formula, space group, case, method, remark, result, experimental value
hexagonal CsZnAs, No. 187, "(11-20) surface plane, 10.6 Å thick film", r2SCAN meta-GGA, -, surface energy 0.3 J m-2, -
monoclinic YScAlInN4, No. 10, -, evGW0@r2SCAN, -, calculated largest gap near E_F 2.504 eV; calculated energy of the lowest unoccupied state relative to the highest occupied state 2.504 eV, -
tetragonal Sc4ZrRh5, No. 123, "(1 1 0) surface plane, 9.1 Å thick film", r2SCAN meta-GGA, -, E_vac − E_F 4.0 eV, -
monoclinic Ba2SrAl2As4, No. 12, -, r2SCAN meta-GGA, -, average volume per atom 28 A^3/atom, -
BaOsO3, Pm-3m, -, r2SCAN meta-GGA, -, unit-cell parameter a 4.027 Å, a = 4.026 Å (polycrystal)
tetragonal Zn6S2Se3Te, No. 115, -, r2SCAN0+SOC, -, calculated largest gap near E_F 2.778 eV; calculated energy of the lowest unoccupied state relative to the highest occupied state 2.778 eV, -
CaPb2Te3, Immm, "(010) surface, 12.8 Å film", DFT (PBEsol), -, E_vac − E_CBM 3.2 eV, -
monoclinic Mg3MoN4, No. 12, -, DD-r2SCANH, -, calculated largest gap near E_F 3.244 eV; calculated energy of the lowest unoccupied state relative to the highest occupied state 3.244 eV, -
monoclinic Sn2OF5, No. 12, "nitrogen substituting for oxygen (N_O), 1-in-4 replacement", SevenNet-l3i5 (machine-learned potential), -, energy of substitution 4.0 eV, -
monoclinic Sn4PtS10, No. 12, "2D sheet, 2-layer slab", DFT-LDA, doubtful, effective mass of electrons 0.51 mₑ, -
InGa3AsSb3, Pmm2, "neutral As vacancy, 32-atom cell, from the pure elements", SG4, -, formation enthalpy 2.2 eV, -
orthorhombic Fe5Co6Si, No. 71, "(0 0 1) surface plane, 5.9 Å thick film", DFT (PBEsol), -, E_vac − E_F 5.1 eV, -
LiBa2CuP2, P-6m2, -, HSE06 hybrid DFT, -, calculated largest gap near E_F 1.025 eV; calculated energy of the lowest unoccupied state relative to the highest occupied state 1.025 eV, -
scheelite-type barium molybdate, -, "magnesium substituting for molybdenum (Mg_Mo), 1-in-4 replacement", DFT (PBEsol), -, calculated energy of the lowest unoccupied state relative to the highest occupied state 0.383 eV, -
trigonal Fe7GaAl4, No. 164, "(10-10) surface plane, 7.0 Å thick film", DFT (PBEsol), "doubtful: the cells may differ in a second way, such as a distortion that only some of them made, so their differences needn't come from the stated change", surface energy 2.3 J m-2, -
cubic neptunium nitride, No. 225, "(0 0 1) surface plane, 9.6 Å thick film", DFT (PBEsol), -, surface energy 1.6 J m-2, -